Simulation summary

Within PBEsol, CdKPrSe3 [Cmcm] is found to have a computed VBM–CBM gap of 0.00 eV. Within SevenNet-0 (machine-learned potential), Ac2HfN2Te2 [I4/mmm] is found to have a bulk modulus B0 of 90 GPa. selenium(IV) oxide [P212121] (P = 2 GPa) was studied in r2SCAN+D3(BJ) (remark: doubtful), where its CBM effective mass equals 0.78 m_0. CsHfSb [P4/nmm] was studied in SevenNet-l3i5 (machine-learned potential), where its formation energy equals -0.39 eV/atom. Within mBJ, gamma-nickel(II) orthosilicate is found to have a largest on-site spin moment of 1.781 μB. When Ni2SiO4 (Pnma) is measured, the ordered moment is 2.08 μB (for Ni, 2 K, neutron powder diffraction). Within PET-OMAD-S+D3(BJ) (machine-learned potential), ordered In0.5Ga0.25Al0.25Sb [R3m] is found to have a bulk modulus B0 of 49 GPa. Within HSE06, Al2B2P3Sb [Cm] is found to have a speed of sound (shear waves, polycrystal) of 4.599 km/s and a θD from the mean sound velocity of 584.2 K. Al2Co2NiRu [P3m1] was studied in r2SCAN+SOC, where its magnetic moment per atom equals 0.42 μB per atom. C5NbSi4 [R3m] was studied in PBEsol, where its electronic density of states near the Fermi level (within about 0.2 eV) equals 0.364 states/eV per atom. ordered Mg0.5Zn0.375Cd0.125Se [C2] ([001] axis strained uniaxially by +3%) was studied in r²SCAN, where its CBM effective mass equals 0.17 m_0. Be2Cd2SSe4Zn [Cc] (P1 site ordering, fraction of unlike pairs = 58%) was studied in HSE06, where its V/N equals 21.9 Å³/atom. Within PBEsol, Co4SnU [F-43m] ([111] axis strained uniaxially by +1%) is found to have a V/N of 13.5 Å³/atom.